Simulation summary

formula  symmetry  method  κph,a (300 K, r2SCAN BTE) [W m-1 K-1]  b-axis lattice thermal conductivity at room temperature from the Boltzmann transport equation with r2SCAN [W m-1 K-1]  r2SCAN BTE lattice thermal conductivity along c at room temperature [W m-1 K-1]  phonon MFP at 50% of cumulative κL at room temperature from the Boltzmann transport equation with r2SCAN [nm]  average LTC at room temperature excluding isotope scattering, from r2SCAN Boltzmann transport calculations [W m-1 K-1]  four-phonon scattering fraction for heat-carrying modes at room temperature from the Boltzmann transport equation with r2SCAN [%]  experimental value
Ba2ZnSb2  Ibam, No. 72  r2SCAN+rVV10  1.68  1.36  1.96  22.6  1.67  5.9  -
2H-SnS2  -  r2SCAN+rVV10  16.15  16.15  2.32  65.0  11.76  4.0  SnS2 (P-3m1): thermal conductivity 3.45 W/(m K) (nanostructure, 16 nm, in the basal plane, 295 K, microfabricated thermoelectric measurement platform)